DFT results

Crystal & Symmetry & Method & Remark & Result & observed \\
\hline
monoclinic ZrGeSi4N8 & No. 12 & GFN1-xTB (tight binding) & - & reciprocal of the direction-averaged inverse hole effective mass 1.024 mₑ; VRH shear modulus G 138.1 GPa; Young's modulus E in the Hill approximation 342.0 GPa; highest zone-center phonon frequency of the computed cell 768.2 cm-1 & - \\
orthorhombic MgGeCS & No. 25 & PBE+D3 & doubtful & reciprocal of the direction-averaged inverse hole effective mass 0.782 mₑ & - \\
tetragonal NbAlBa2O6 & No. 123 & rSCAN & doubtful & reciprocal of the direction-averaged inverse hole effective mass 1.532 mₑ & - \\
orthorhombic GeS & Pnma & optB88-vdW & - & reciprocal of the direction-averaged inverse hole effective mass 0.504 mₑ & hole mass 2.44 m_e (orthorhombic layered, along c, 77 K, ARPES) \\